r2SCAN run on α-boric oxide [P3121] finished: lattice thermal conductivity in its best direction at 300 K by the Boltzmann equation in r2SCAN = 10.91 W/(m K)
r2SCAN run on BaZr2O5(001) slab [Cmcm] finished: surface energy = 0.99 J/m2
r2SCAN run on Ba6Pt2Zn [C2/m] (remark: the magnetic order is undecided) finished: net moment = 0.06 μB/atom
r2SCAN run on Ag2MgGeS4 [I-42m] finished: net moment = 0.00 μB/atom
r2SCAN run on ScAl3N4 [Cm] finished: lattice thermal conductivity along a at 300 K by the Boltzmann equation in r2SCAN = 75.83 W/(m K), lattice thermal conductivity along b at 300 K by the Boltzmann equation in r2SCAN = 107.47 W/(m K), lattice thermal conductivity along c at 300 K by the Boltzmann equation in r2SCAN = 72.98 W/(m K), free path beyond which half of the heat is carried at 300 K by the Boltzmann equation in r2SCAN = 128.0 nm, mean lattice thermal conductivity with one isotope of each element at 300 K by the Boltzmann equation in r2SCAN = 84.63 W/(m K), share of the heat-carrying phonons' scattering that is by four-phonon collisions at 300 K by the Boltzmann equation in r2SCAN = 2.0 %
r2SCAN+rVV10 run on CdBiAs [P1] finished: energy of formation = 0.06 eV/atom
PBEsol run on MgTi4O8 [F-43m] finished: bulk modulus = 142 GPa
PBEsol run on L21 Cu2ZrAl finished: volume = 14.7 Å³/atom
Boltzmann equation in r2SCAN, with Sr's mass set to 40.1 run on Sr2CuCoN2 [Pmmm], temperature: 300, mass of: Sr, mass: 40.1 (remark: without scattering by electrons or spins) finished: mean lattice thermal conductivity at 300 K by the Boltzmann equation in r2SCAN, with one element's mass changed = 22.02 W/(m K), lattice thermal conductivity in its best direction at 300 K by the Boltzmann equation in r2SCAN, with one element's mass changed = 35.17 W/(m K), lattice thermal conductivity in its worst direction at 300 K by the Boltzmann equation in r2SCAN, with one element's mass changed = 5.94 W/(m K), ratio of the best direction's lattice thermal conductivity to the worst's at 300 K by the Boltzmann equation in r2SCAN, with one element's mass changed = 5.92, mean lattice thermal conductivity with one isotope of each element at 300 K by the Boltzmann equation in r2SCAN, with one element's mass changed = 22.41 W/(m K), lattice thermal conductivity along a at 300 K by the Boltzmann equation in r2SCAN, with one element's mass changed = 35.17 W/(m K)
r2SCAN run on InNb3O9 [Pmc21] finished: density = 5.36 g/cm³, energy above competing phases = 69 meV/atom, cohesive energy = 6.28 eV/atom
r2SCAN run on GaAl2N3 [Cm] finished: electronic permittivity by r2SCAN = 4.56
r2SCAN+rVV10 run on zinc-blende indium(III) phosphide finished: lattice thermal conductivity along a at 300 K by the Boltzmann equation in r2SCAN = 70.79 W/(m K), lattice thermal conductivity along b at 300 K by the Boltzmann equation in r2SCAN = 70.79 W/(m K), lattice thermal conductivity along c at 300 K by the Boltzmann equation in r2SCAN = 70.79 W/(m K), free path beyond which half of the heat is carried at 300 K by the Boltzmann equation in r2SCAN = 735.2 nm, mean lattice thermal conductivity with one isotope of each element at 300 K by the Boltzmann equation in r2SCAN = 71.50 W/(m K), share of the heat-carrying phonons' scattering that is by four-phonon collisions at 300 K by the Boltzmann equation in r2SCAN = 33.7 %; vs measured: thermal conductivity = 68 W/(m K) (300 K, handbook value), thermal conductivity = 70 W/(m K) (zincblende, 298 K)
Boltzmann equation in r2SCAN run on calcium ferrite-type strontium indium oxide finished: share of the lattice thermal conductivity that is tunnelling between modes at 300 K by the Boltzmann equation in r2SCAN = 6.04 %, ratio of the lattice thermal conductivity in r2SCAN at 300 K in the best direction to that in the worst = 2.03, lattice thermal conductivity in r2SCAN at 300 K in the worst direction = 5.18 W/(m K), mean width of the phonons, as a share of their frequency, in r2SCAN at 300 K = 2.0 %, mean lattice thermal conductivity at 300 K by the Boltzmann equation in r2SCAN = 7.11 W/(m K)
AMSET without the carriers' screening of phonons (r2SCAN's bands fitted to HSE06's, with spin-orbit coupling) run on chalcopyrite zinc silicon diarsenide finished: mobility of holes at 600 K by AMSET = 125 cm²/(V s), peak power factor with holes at 600 K by AMSET = 39.0 μW/(cm K²), Seebeck coefficient with 10¹⁹ holes per cm³ at 600 K by AMSET = 357 μV/K, peak figure of merit with holes at 600 K for an assumed lattice = 0.96, mobility of holes at 600 K by AMSET along the second-best axis = 116 cm²/(V s), rate at which polar phonons scatter holes in the pure crystal at 600 K = 28.3 per ps
a photodiode's simulation (drift-diffusion, with G0W0's gap and AMSET on r2SCAN's bands) run on Dy3GaO6 [Cmc21], wavelength: 213, thickness: 1200, diameter: 40, bias: 3, gap: G0W0, bands: semilocal finished: quantum efficiency at 213 nm = 0.00 %, bandwidth-efficiency product = 0.00 GHz
r2SCAN run on MnSe [P63mc] (remark: without scattering by spins) finished: lattice thermal conductivity along a at 300 K by the Boltzmann equation in r2SCAN = 8.87 W/(m K), lattice thermal conductivity along b at 300 K by the Boltzmann equation in r2SCAN = 8.87 W/(m K), lattice thermal conductivity along c at 300 K by the Boltzmann equation in r2SCAN = 10.28 W/(m K), mean lattice thermal conductivity with one isotope of each element at 300 K by the Boltzmann equation in r2SCAN = 9.48 W/(m K), lattice thermal conductivity in its best direction at 300 K by the Boltzmann equation in r2SCAN = 10.28 W/(m K)
optB86b-vdW run on ThHg2 [P63/mmc] finished: volume = 25.5 Å³/atom; vs measured: volume = 24.96 Å³/atom (diffraction)
r2SCAN+U run on Ca2MnTiO5 [Ima2] (remark: without LO-TO splitting) finished: top optical phonon = 807 cm-1
HSE06 run on KCuZrSe3 [Cmcm] finished: calculated least direct gap = 1.02 eV; vs measured: band gap = 0.9 eV (powder, diffuse reflectance)
r2SCANh run on ZnAlSbTe [R3m] (remark: without LO-TO splitting) finished: top optical phonon = 324 cm-1
r2SCAN, harmonic run on Tl4Si5O12 [C2/c] finished: lowest optical phonon at Γ (negative if imaginary) by r2SCAN = -10 cm⁻¹, highest phonon at Γ without the LO shift by r2SCAN = 1179 cm⁻¹, lowest phonon among the waves that double the cell (negative if imaginary) by r2SCAN = -12 cm⁻¹, top of the phonon spectrum by r2SCAN = 1190 cm⁻¹
r2SCAN+DMFT at 600 K with a fixed double counting, paramagnetic, from the conductivity under 0.5 eV run on Sc2Fe3Si [P63/mmc], double counting: fixed, bands: r2scan, kelvin: 600, wavelength: 5000 finished: plasma energy of the conductivity under 0.5 eV by DMFT = 3.90 eV
HSE06 run on La3BiO6 [Ibca] finished: net moment = 0.00 μB/atom
linear response in PBEsol run on MoCoB2 [Pnma] finished: electron-phonon coupling λ = 0.58